Calculated properties

According to r²SCAN, cubic zirconium(IV) nitride has a net magnetization of 0.00 μB per atom.
At the GGA-PBE level, lithium hexafluoroantimonate [R-3] shows a density of 3.43 g/cm^3, a signed distance to the hull of all other phases (positive above) of -134 meV atom⁻¹ and an atomization energy per atom of 3.91 eV/atom.
At the r²SCAN+rVV10 level, HgN2O6 [P2_1/c] shows an E_latt of 143.8 kJ mol⁻¹.
At the r²SCAN0 level, ordered NaBr0.25Cl0.75 [Pm-3m] shows a net magnetization of 0.00 μB per atom.
According to r²SCAN, AlIr2Lu6 [Immm] has a volume per atom of 23.6 Å3/atom.
At the r²SCAN level, Cs3PaO4 [Pmmm] shows a volume per atom of 24.0 Å3/atom.
According to GGA-PBE, GeLiNiSc [F-43m] has a volume per atom of 13.9 Å3/atom.
According to r²SCAN, NaPdPtZn3 [P6/mmm] has an enthalpy of formation of -0.44 eV/atom.
At the r²SCAN level, Ge2Li9 [P-1] shows a net magnetization of 0.00 μB per atom.
At the r²SCAN+U level, Ba2GdO6W [R-3] shows a volume per atom of 15.2 Å3/atom.
At the r²SCAN+rVV10 level, barium hexafluoroplumbate [R-3m] shows a volume per atom of 15.5 Å3/atom. Measurements on it find a volume of 15.08 Å³/atom (diffraction).
According to r²SCAN+U, F5Fe [I4/m] has a density of 3.20 g/cm^3 and a density of states at the Fermi level of 0.747 per eV per atom.
At the r²SCAN level, BaCl3Rb [R-3] shows a density of 2.76 g/cm^3, a signed distance to the hull of all other phases (positive above) of 60 meV atom⁻¹ and an atomization energy per atom of 3.94 eV/atom.
According to GGA-PBE, Cl2GeLa2 [P-3m1] has a volume per atom of 32.9 Å3/atom.
At the r²SCAN level, Ir2NiOs2 [I4/mmm] shows a volume per atom of 13.5 Å3/atom.
At the r²SCAN+U level, Ba3CoO4 [P21/m] shows an enthalpy of formation of -2.43 eV/atom.
At the r²SCAN level, cadmium sulphate [Cmcm] shows a volume per atom of 12.2 Å3/atom. In the lab, CdSO4 (Pmn21) shows a volume of 12.12 Å³/atom (diffraction).
According to r²SCAN+D4, F2Hg4S [C2] has an enthalpy of formation of -0.80 eV/atom.
According to r²SCAN+U, CsF7Fe2 [Cmmm] has an enthalpy of formation of -2.76 eV/atom.
At the r²SCAN+rVV10 level, BiBr2O2Y [P4mm] shows a density of 6.64 g/cm^3 and a signed distance to the hull of all other phases (positive above) of 4 meV atom⁻¹.
At the r²SCAN level, CaFSbZn [P4/nmm] shows a density of 5.14 g/cm^3, a signed distance to the hull of all other phases (positive above) of 45 meV atom⁻¹ and an atomization energy per atom of 3.63 eV/atom.
At the r²SCAN level, Ir3Mn [Pm-3m] shows a volume per atom of 13.9 Å3/atom.
At the r²SCAN+U level, LaNaNiO6Ru [C2/c] (element: Na) shows an average voltage for complete sodium deintercalation of 4.24 V.
At the r²SCAN+rVV10 level, Cl6NaRb2Tl [Fm-3m] shows a net magnetization of 0.00 μB per atom.
According to r²SCAN, Cu3Na5O6 [C2] has a volume per atom of 13.6 Å3/atom.
At the r²SCAN level, ScRhPt2 [P4/mmm] shows a shear modulus G of 109 GPa and a modulus of elasticity of 279 GPa.
At the r²SCAN level, NaBe13 [Fm-3c] shows a net magnetization of 0.00 μB per atom.
At the GGA-PBE level, Mg2PtSn [F-43m] shows a volume per atom of 18.9 Å3/atom.
According to r²SCAN, CuNaO [I4/mmm] has a density of 3.81 g/cm^3, a signed distance to the hull of all other phases (positive above) of -65 meV atom⁻¹ and an atomization energy per atom of 3.71 eV/atom.
At the r²SCAN level, sodium sulphide [P-62m] shows a density of 2.06 g/cm^3, a signed distance to the hull of all other phases (positive above) of 42 meV atom⁻¹ and an atomization energy per atom of 2.93 eV/atom. Experiment gives Na2S (Fm-3m) a cohesive energy of 204.7 kcal/mol, or 2.959 eV per atom (experimental atomization energy per formula unit). Experiment gives Na2S (fluorite, Fm-3m) a density of 1.86 g/cm³ (pycnometric).
At the r²SCAN+rVV10 level, Ba2CaIrO6 [Fm-3m] shows a density of 6.91 g/cm^3, a signed distance to the hull of all other phases (positive above) of -97 meV atom⁻¹ and an atomization energy per atom of 5.59 eV/atom.
At the GGA-PBE level, B13Sc2Y5 [Pm] shows a net magnetization of 0.00 μB per atom.